DFT results

According to r²SCAN, an ultrathin sheet of Hf2TiS6 (C2/m, No. 12) (2 layers) has an IP of 6.43 eV.
According to r²SCAN, a sheet of Pb8Se5S3 (remark: doubtful: the cell and its end members may not have kept one structure) has a mixing energy relative to isostructural PbSe and PbS sheets of 7.530 meV atom⁻¹.
According to PET-OMAD-S (machine-learned potential), the (11-20) facet of ScHfSi (P6_3/mmc, No. 194) (4.7 Å film) has a surface energy γ of 1.25 J m-2.
Measurements on ZnTe (P63mc) find an optical gap of 3.13 eV (nanostructure, 1.5 nm, (11-20) face, UV-Vis absorption). According to HSE06@PBE, the (11-20) facet of wurtzite ZnTe (10.7 Å film) has a calculated E_g of 2.81 eV.
According to PET-OMat-S (machine-learned potential), a neutral Ti vacancy (site 2 of 2) in HfTi3O8 (Immm, No. 71) (36-atom cell, from the pure elements) (remark: doubtful: the cell, or its vacuum, may be too small for this result) has a formation enthalpy of 13.36 eV.
According to PET-OMat-S (machine-learned potential), a neutral Ti vacancy in TiNbSi4 (Amm2, No. 38) (30-atom cell, from the pure elements) has a formation enthalpy of 2.72 eV.
According to r²SCAN, NbCo2Al (P4/mmm) has a DOS within ~0.4 eV of E_F of 0.701 states/eV per atom.
At the PBEsol level, a neutral Cu vacancy (site 1 of 4) in IrCu7 (P4/mmm, No. 123) (32-atom cell) shows a mean outward relaxation of the nearest neighbours around the defect of -0.027 angstrom and a maximum atomic displacement in the host lattice of 0.062 angstrom.
Experiment gives WMoS4 (alloy, P63/mmc) a smallest direct gap of 1.92 eV (80 K, reflectance). According to revPBE, WMoS4 (Pm, No. 6) has a calculated minimum direct band gap of 1.605 eV.
According to LDA, a neutral Zn-on-P antisite in LiZnPS4 (I-4, No. 82) (35-atom cell) (remark: doubtful: the moment doesn't fit the electron count, so bands are partly filled on this k-mesh) has a total magnetization of the cell of 2.587 μ_B and a largest local magnetic moment (spin contribution) of 0.403 μ_B.
At the PBE level, the (110) facet of MoFePt2 (P4/mmm, No. 123) (3.8 Å film) (remark: doubtful: it includes the strain energy of another functional's geometry) shows a surface energy γ of 2.43 J m-2.
At the r²SCAN level, Ge substituting for Sb in Ga2AsSb (P3m1) (1 in 9) shows a unit cell dimension a of 4.130 angstrom, a c lattice constant of 6.876 angstrom, a mean distance between the dopant and its 4 nearest neighbours of 2.430 angstrom and a relative change in volume per atom of -1.781 %.